Simulation summary

formula	symmetry	case	functional	remark	result	expt.
w-BN	-	-	PET-OMAD-S (machine-learned potential)	-	cell volume per atom 5.9 Å³ per atom	BN (F-43m): volume 5.91 Å³/atom (diffraction)
ordered Ge0.125Si0.875C	P3m1	+2% uniaxial deformation along [0001]	r2SCAN	-	cell length a 3.092 Å; lattice constant c 20.69 Å; ρ 3.542 g/cc; mean NN distance 1.899 Å; minimum first-shell coordination distance d_min of Ge 1.929 Å; maximum distance from Ge to its first-shell neighbors 2.026 Å	-
Li3Al2 intermetallic	R-3m	+2.4% equibiaxial strain in (11-20)	PBE	-	cell volume per atom 16.8 Å³ per atom	-
ZrHfCN	R3m	-	PET-OMAD-S (machine-learned potential)	-	formation enthalpy -1.54 eV per atom	-
Li8GeO6	R-3	-	rigid-ion Morse (force field)	-	shear modulus (VRH average) 41.32 GPa; Young's modulus (Voigt–Reuss–Hill average) 113.1 GPa; elastic tensor component C11 187.8 GPa; elastic tensor component C12 130.0 GPa; elastic tensor component C13 96.94 GPa; elastic tensor component C33 272.2 GPa	-
ordered Hf0.5Ti0.5O2	P-42_1m	ε_biax = -2.4% in the (110) plane, all other strains zero	PBE	-	mean NN distance 1.957 Å; minimum first-shell coordination distance d_min of Ti 1.925 Å; maximum distance from Ti to its first-shell neighbors 2.017 Å	-
HfSSe	-	atomically thin sheet	LDA	-	computed bandgap 0.39 eV	-
AlNbO4	Cmmm	-	HSE06@PBE	-	computed bandgap 3.39 eV	-
Na2O (sodium oxide)	Pn-3m	-	PET-OMAD-S+D3(BJ) (machine-learned potential)	-	cell volume per atom 20.1 Å³ per atom	Na2O (Fm-3m): volume 14.25 Å³/atom (diffraction)
ZnSnO3	R32	-	PBEsol	-	cell volume per atom 11.4 Å³ per atom	-
ordered Ge0.625Si0.375	P3m1	+1% uniaxial deformation along [11-20]	GFN1-xTB (tight binding)	-	cell volume per atom 23.5 Å³ per atom	-
BAlP2	P3m1	-	MS2	-	computed bandgap 0.90 eV	-
ordered In0.5Ga0.5As	P3m1	+0.75% equibiaxial strain in (11-20)	HSE06	-	computed minimum direct energy gap 0.299 eV	unstrained In0.5Ga0.5As (alloy, F-43m): band gap 0.75 eV
PbSi3C2Ge2	P3m1	-	r2SCAN	-	density of states within about 0.2 eV of the Fermi energy 0.149 states/eV per atom	-
Ba3P (barium phosphide)	P6_3/mcm	under 6 GPa pressure	LDA	without LO-TO splitting	highest phonon wavenumber at q = 0 (without LO–TO splitting) 284 1/cm	-
TiSSe	-	atomically thin sheet	r2SCAN	doubtful	work function 5.48 eV	-